DFT results

| Formula | Space group | Case | Functional | Remark | Theoretical lowest direct bandgap [eV] | experimental value |
|---|---|---|---|---|---|---|
| GeTe (germanium(II) telluride) | - | ultrathin sheet, in-plane strain: +1%, biaxial | WC | - | 0.822 | - |
| PbCl2 (plumbous chloride) | - | ultrathin sheet, uniaxial strain of +1% parallel to the shortest primitive vector, no Poisson relaxation | HSE06 | - | 4.743 | - |
| normal spinel Mg2TiO4 | Fd-3m | - | HSE06 | - | 6.256 | - |
| ordered GeS0.2Te0.8 | Cm | - | r2SCAN | - | 0.811 | - |
| cubic ScPb2TaO6 | - | - | r2SCAN | - | 3.068 | - |
| ferroelectric orthorhombic zirconium(IV) oxide | - | -1% equibiaxial strain in (001) | HSE06@PBE | - | 5.993 | unstrained ZrO2 (monoclinic, P21/c): smallest direct gap 5.3 eV (electron energy loss spectroscopy) |
| Pb4 S1 Se1 Te2 | R3m | +1% equibiaxial strain in (0001) | LDA | - | 0.332 | - |
| Ge2Sb2Te5 | Cm | - | PBE | doubtful: the gap is so narrow that the bands may be crossed or inverted | 0.089 | Ge2Sb2Te5 (alloy, P-3m1): optical gap 0.5 eV (optical absorption edge) |
| CuAu-I ordered In0.5Ga0.5As | P-4m2 | - | PBE0 | - | 1.536 | In0.5Ga0.5As (alloy, F-43m): band gap 0.75 eV |
| Ba1 Ca1 Mg1 O8 Si2 Sr1 | P3m1 | -1.5% uniaxial deformation along [0001] | PBE0@PBE | - | 7.293 | - |
| Ruddlesden-Popper Sr2SnO4 | I4/mmm | - | r2SCAN | - | 3.910 | Sr2SnO4 (Cmce): optical gap 4.6 eV (roughly, at an unstated temperature, by optical absorption) |
| beta-trigermanium tetranitride | - | - | PBE0@PBE | - | 3.881 | - |
| β-quartz-type beryllium difluoride | - | - | HSE06@PBE | - | 10.36 | - |
| TlInS2-III | P63/mmc | - | PBEsol | doubtful: the gap is so narrow that the bands may be crossed or inverted | 1.134 | TlInS2 (layered, C2/c): smallest direct gap 2.58 eV (10 K, absorption and reflection spectroscopy) |
| ordered Ge0.5Si0.5O2 | Cc | +2% biaxial strain parallel to (100), zero out-of-plane strain | r2SCAN | - | 5.263 | - |
| Al3 N8 Nb3 | P-6 | under 15 GPa pressure | HSE06@PBE | - | 2.923 | - |
| ordered Sn0.5Si0.5O2 | Cmmm | - | HSE06@PBE | - | 3.663 | - |
| Al2 In1 N4 Sc1 | I-4 | +2.4% uniaxial deformation along [001] | HSE06 | - | 3.949 | - |
| ordered MgS0.5Se0.5 | R-3m | - | r2SCAN | - | 3.483 | - |
| Br6 Cs1 Ge2 Rb1 | Pm | - | PBEsol | - | 3.071 | - |
| Al1 B2 N3 | P63mc | +1% biaxial strain parallel to (0001), zero out-of-plane strain | PBEsol | - | 4.990 | - |
| GeO2 (germanium(IV) oxide) | P6422 | - | HSE03 | - | 5.081 | GeO2 (rutile, P42/mnm): band gap 4.6 eV (single crystal, spectroscopic ellipsometry) |
| perovskite caesium calcium fluoride | - | - | LDA | - | 6.935 | - |
| CdZn3O4 | Amm2 | - | LDA (VWN) | - | 0.271 | CdZn3O4 (alloy, P63mc): band gap 2.46 eV (film, near-band-edge luminescence) |
| Al1 As5 Ga7 P3 | Pm | +2% equibiaxial strain in (001) | HSE06@PBE | - | 1.419 | - |
| Cs2 Te3 | Cmc21 | shear strain of +2.25% between the [100] and [010] directions | HSE06@PBE | - | 1.158 | - |
| ScN (scandium(III) nitride) | P63/mmc | +0.75% equibiaxial strain in (0001) | PBE | - | 1.180 | unstrained ScN (rock-salt, Fm-3m): smallest direct gap 2.1 eV |
| CuGaO2 | P63/mmc | on the lattice of CuAlO2 | LDA | - | 2.207 | CuGaO2 (Pna21): optical gap 1.47 eV (at an unstated temperature, by diffuse reflectance, on a powder) |
| WMoS4 | - | sheet | HSE06 | - | 2.420 | - |
| InSe (indium(II) selenide) | - | ultrathin sheet, in-plane strain: -0.75%, biaxial | PBE | - | 1.649 | - |
| Li2TaNbO6 | R-3 | - | HSE06@PBE | - | 5.006 | - |
| Cs2ClBr | Fm-3m | - | HSE06@PBE | - | 6.197 | - |